* Cs3CoF6 (Fm-3m): r²SCAN+U density ρ 4.53 g/cm³, energy relative to competing phases -7 meV/atom
* ZrRuRhCu (F-43m): LDA density ρ 10.42 g/cm³, DOS(E_F) 1.01 per eV per atom
* Be3CrO6 (P31m): r²SCAN formation energy per atom -2.32 eV atom⁻¹
* LaCoSiH (P4/nmm): r²SCAN+rVV10 theoretical E_g 0.00 eV
* RbSeO2F (P2_1/m): r²SCAN V/N 20.2 Å^3/atom
* Ca7Mg5Te4O24 (P1): HSE06 theoretical band gap with SOC 5.12 eV
* CaRhSi2P (I4mm): r²SCAN net magnetic moment μ 0.00 μ_B/atom
* AlGeSe (R-3m): r²SCAN+rVV10, averaged at 300 K average hole effective mass 0.41 m0
* Ba2NiSi3 (P-62m): r²SCAN phonon-limited resistivity at 300 K along the most conductive direction (r2SCAN) 20.90 micro-ohm cm
* Pb2TmSbO6 (C2/c): r²SCAN, harmonic ⟨F⟩_Sb (r²SCAN) 548 N/m
* Rb2NiS2 (Immm): r²SCAN+rVV10 pressure dependence of the mean index of refraction d⟨n⟩/dP 10.91 10⁻³ per GPa, stress-optical constant C_max 31.2 per TPa, maximum acousto-optic figure of merit M_2 for longitudinal waves 21.37 10⁻¹⁵ s³/kg, highest value of the Brillouin figure n⁷p²/(ρv) 915.4 10⁻⁹ m² s/kg
* Cs4CaF6 (R-3m): r²SCAN formation energy per atom -3.22 eV atom⁻¹
* Cs4Te2Se3S (P1): r²SCAN+rVV10 V/N 37.8 Å^3/atom
* LaIn2 (P6/mmm): r²SCAN formation energy per atom -0.65 eV atom⁻¹
* Li2HgBr4 (Pmn2_1): r²SCAN+rVV10 V/N 28.0 Å^3/atom
* In3AlSe5S (P1): r²SCAN+rVV10 density ρ 4.81 g/cm³, energy relative to competing phases 37 meV/atom, cohesive energy E_c 3.59 eV atom⁻¹
* CsSnP (P63mc): an independent-particle absorption spectrum (r²SCAN, shifted to HSE06's gap) optical absorption edge taken at α = 1 μm⁻¹ 1.46 eV, electronic contribution to the relative permittivity at the independent-particle level 8.59, theoretical absorption onset offset E_onset − E_g 0.44 eV
* GaSeCl (P6_3mc): derived from a calculation of effective masses (r²SCAN on HSE06+D3's structure, without spin-orbit coupling) average intralayer effective mass of electrons at the r²SCAN level 0.16 m0
* MoSi2P2Te2 (P-6m2): HSE06 theoretical E_g 0.83 eV
* KYTe2 (R-3m): G0W0 with spin-orbit coupling theoretical E_g 2.35 eV
* gallium(III) telluride (Cc): r²SCAN+rVV10 density ρ 5.56 g/cm³, energy relative to competing phases -4 meV/atom, cohesive energy E_c 3.10 eV atom⁻¹ [expt.: Ga2Te3 (F-43m): cohesive energy = 3.04 eV per atom (heats of formation); Ga2Te3 (sphalerite, F-43m): density = 5.75 g/cm³]
* Mg2BiI (R-3m): r²SCAN+rVV10 (remark: or more) highest hole effective mass in any crystal direction 50 m0
* Tl4SnS3 (I4cm): r²SCAN V/N 28.2 Å^3/atom [expt.: Tl4SnS3 (P4/ncc): volume = 27.26 Å³/atom (diffraction)]
* ZnBe2I4Br2 (P-4n2): r²SCAN+rVV10 net magnetic moment μ 0.00 μ_B/atom